{"formula": "LiMg3Zn", "sg": "R3m", "xc": "DFT-r2SCAN", "calculated density [g/cc]": 2.55, "energy above the convex hull of competing phases [meV per atom]": 33, "atomization energy per atom [eV/atom]": 1.72, "N(EF) [per eV per atom]": 0.23}
{"formula": "Ba", "sg": "Im-3m", "xc": "r2SCAN+rVV10", "volume per atom [A^3/atom]": 62.7, "experiment": "volume 63.44 Å³/atom (300 K, diffraction)"}
{"formula": "La4SiO2", "sg": "Cmcm", "case": "(130) surface", "xc": "DFT-r2SCAN", "E_vac − EF [eV]": 2.65}
{"formula": "GdHfRh2 intermetallic", "sg": "P4/mmm, no. 123", "case": "(001) face", "xc": "DFT-r2SCAN", "surface energy γ [J/m^2]": 1.34}
{"formula": "K4SnCl6 (potassium tin chloride)", "sg": "R-3c, no. 167", "xc": "DFT-HSE06", "computed energy band gap [eV]": 4.54}
{"formula": "LaP7 (lanthanum phosphide)", "sg": "P21/c, no. 14", "case": "(10-2) face", "xc": "r2SCAN+rVV10", "surface energy γ [J/m^2]": 0.91}
{"formula": "Ni8Co3GeP8O32", "sg": "P1, no. 1", "xc": "r2SCAN+U", "elastic shear modulus [GPa]": 48, "Young's modulus [GPa]": 124}
{"formula": "W2Mo3Si3 (tungsten molybdenum silicide)", "sg": "Ibam, no. 72", "xc": "DFT-PBEsol", "volume per atom [A^3/atom]": 14.1}
{"formula": "Sn4Cd8HfGe3P16", "sg": "I-4, no. 82", "xc": "r2SCANh", "heat of formation [eV/atom]": -0.22}
{"formula": "Ni4TiGeO8", "sg": "F-43m", "xc": "r2SCAN+U", "heat of formation [eV/atom]": -1.85}
{"formula": "Mg2ZnS3 (magnesium zinc sulfide)", "sg": "Cc, no. 9", "xc": "DFT-r2SCAN", "high-frequency dielectric constant ε∞ (r2SCAN)": 4.24}
{"formula": "Ho6RhSb2", "sg": "P-62m", "xc": "r2SCAN+rVV10", "calculated density [g/cc]": 9.44, "energy above the convex hull of competing phases [meV per atom]": 10, "N(EF) [per eV per atom]": 0.46}